Calculated properties

orthorhombic In<sub>7</sub>N<sub>8</sub>Y (Cmmm) by SevenNet-0 (machine-learned potential) → bulk modulus K 155 GPa
cubic O<sub>4</sub>SiSn (F-43m), 5 GPa by rigid-ion Morse (force field) → min. optical phonon freq. at Γ (imag. as negative) -107.7 1/cm
cubic CdF<sub>3</sub>Rb (Pm-3m), [001], [110] shear strain component = +1.5% by PET-OMat-S (machine-learned potential) → energy relative to the unstrained structure 0.221 meV per atom, shear stress 0.254 GPa
NaSn3 (Pm-3m) by GGA-PBEsol → mean atomic volume 25.6 Å³ per atom
tetragonal BiI<sub>2</sub> (I4/mmm) by vdW-DF-cx → basal-plane ρλ 15.43 10⁻¹⁶ Ω m², ρλ along the c-axis 27.12 10⁻¹⁶ Ω m²
monoclinic COW (C2/m) by GGA-PBE → density of states N(E) averaged over approximately E<sub>F</sub> ± 0.2 eV 0.383 states/eV per atom
Bi2MnFeO6 (R3), -1.5% biaxial strain in the (0001) plane by DFT-LDA → density of states N(E) averaged over approximately E<sub>F</sub> ± 0.2 eV 0.373 states/eV per atom, DOS spin polarization near E<sub>F</sub> -99.06 %, maximum local spin moment 3.467 μ_B
tetragonal H<sub>4</sub>Li<sub>2</sub>Pd (I4/mmm) by GGA-PBE → bulk modulus K 27 GPa
Ga3PAs2 (Imm2), on the lattice of In3PAs2 by GFN1-xTB (tight binding) → Hill shear modulus 24.36 GPa, polycrystalline Young's modulus (Hill) 56.10 GPa, Poisson's ratio (Voigt–Reuss–Hill average) 0.151, speed of sound (longitudinal, polycrystalline) 3.888 km s⁻¹, aggregate shear-wave velocity V<sub>S</sub> 2.492 km s⁻¹, Debye temperature from elastic wave velocities 269.9 K
Mn2Ni (P4/nmm) by DFT-LDA (remark: doubtful) → mean atomic volume 10.0 Å³ per atom
tetragonal O<sub>9</sub>Pb<sub>3</sub>Ti<sub>2</sub>Zr (P4mm), [001] axis strained uniaxially by +1% by DFT-LDA → harmonic average of the effective mass of holes over crystal directions 0.479 m_e
orthorhombic BFe (Pnma), uniaxially strained by -4.5% along [100], zero transverse strain by MS2 → net magnetic moment μ 0.54 μ_B/atom; vs expt.: unstrained BFe (BFe type, Pnma): saturation moment per atom = 0.56 μB (bulk magnetic measurements)
monoclinic Si<sub>2</sub>Sn (Cm) by PET-MAD-S 1.6 (machine-learned potential) → ΔE<sub>f</sub> 0.14 eV/atom
monoclinic PtS<sub>4</sub>V (P2/m), 2 GPa by PBE+D3(BJ) → net magnetic moment μ 0.18 μ_B/atom
tetragonal NbO<sub>6</sub>Pb<sub>2</sub>Zr (P4/mmm) by SCAN (remark: doubtful: it includes the strain energy of another functional's geometry) → ΔE<sub>f</sub> -2.41 eV/atom
rhombohedral MoW (R-3m) by GGA-PBE → density of states N(E) averaged over approximately E<sub>F</sub> ± 0.2 eV 0.757 states/eV per atom, ⟨v<sub>F</sub>⟩ 6.809 10⁵ m/s
tetragonal C<sub>8</sub>Si<sub>5</sub>Zr<sub>3</sub> (P-4), ε<sub>biax</sub> = +1.5% in the (100) plane, all other strains zero by HSE06@PBE → calculated band-gap energy 1.20 eV
trigonal BaS<sub>3</sub>Ti (P3m1) by MACE-MPA-0 (machine-learned potential) → stiffness matrix element C11 29.31 GPa, stiffness matrix element C12 85.29 GPa, stiffness matrix element C13 26.23 GPa, stiffness matrix element C33 51.29 GPa, stiffness matrix element C44 15.59 GPa
orthorhombic Al<sub>8</sub>AsP<sub>7</sub> (Pmm2), uniaxially strained by +2% along [010], zero transverse strain by GGA-PBE → harmonic average of the effective mass of holes over crystal directions 0.333 m_e, energy relative to the unstrained structure 3.811 meV per atom, uniaxial stress (tension positive) 2.897 GPa
rhombohedral Na<sub>2</sub>NbO<sub>6</sub>Ta (R3) by vdW-DF-C09 (remark: doubtful) → harmonic average of the effective mass of holes over crystal directions 4.934 m_e
tetragonal MoS<sub>6</sub>W (P4mm) by PET-MAD-S 1.6 (machine-learned potential) (remark: doubtful: it relaxed to a cell whose proportions differ from the given one's by over 8%) → Hill shear modulus 23.73 GPa, polycrystalline Young's modulus (Hill) 60.40 GPa, stiffness matrix element C11 136.0 GPa, stiffness matrix element C12 93.79 GPa, stiffness matrix element C13 11.65 GPa, stiffness matrix element C33 32.16 GPa
orthorhombic O<sub>8</sub>Si<sub>3</sub>Ti (Immm) by MACE-MPA-0+D3(BJ) (machine-learned potential) → ΔE<sub>f</sub> -2.94 eV/atom
trigonal Ga<sub>2</sub>InLuO<sub>6</sub> (P-3m1) by PET-OMat-S (machine-learned potential) → mean atomic volume 12.1 Å³ per atom
MnP-type NiSi (Pnma), -1% biaxial strain in the (001) plane by DFT-LDA → calculated band-gap energy 0.00 eV; vs expt.: unstrained NiSi (Pnma): band gap = 0 eV (a metal, no gap)
CuAlTi2O6 (R3), +2.4% biaxial strain in the (0001) plane by GW (G₀W₀@PBE) → calculated E<sub>g</sub>^dir 1.862 eV
tetragonal Al<sub>4</sub>N<sub>5</sub>Y (I4/mmm) by HSE06 hybrid DFT → calculated E<sub>g</sub>^dir 1.815 eV
tetragonal Br<sub>2</sub>CdCsI (P4/mmm), in the CsPbIBr<sub>2</sub> lattice by r2SCAN meta-GGA → nearest-neighbor distance averaged over all atoms 3.262 Å, average Cd-site bond length (6 nearest neighbors) 3.043 Å
ScBN2 (P4/mmm), at 6 GPa by GGA-PBE → density of states N(E) averaged over approximately E<sub>F</sub> ± 0.2 eV 0.163 states/eV per atom, ⟨v<sub>F</sub>⟩ 4.694 10⁵ m/s, Hill shear modulus 132.5 GPa, polycrystalline Young's modulus (Hill) 332.4 GPa, stiffness matrix element C11 468.6 GPa, stiffness matrix element C12 64.30 GPa
A15 Ta by r2SCAN meta-GGA → density of states N(E) averaged over approximately E<sub>F</sub> ± 0.2 eV 0.761 states/eV per atom, total energy with respect to the body-centered cubic phase 12.76 meV per atom
Hg3Bi (Fm-3m) by GGA-PBEsol → ΔE<sub>f</sub> 0.06 eV/atom
monoclinic GeIn<sub>2</sub>O<sub>7</sub>Si (Cm) by GGA-PBEsol → mean atomic volume 12.5 Å³ per atom
cubic AlHfLaO<sub>6</sub>Pb (F-43m) by DFT-LDA → m<sub>e</sub>* 0.67 m_e